Al3Ti (Fmmm) / PBEsol / incompressibility: 112 GPa; vs experiment: Al3Ti (I4/mmm): bulk modulus = 97 GPa (ultrasonic pulse echo)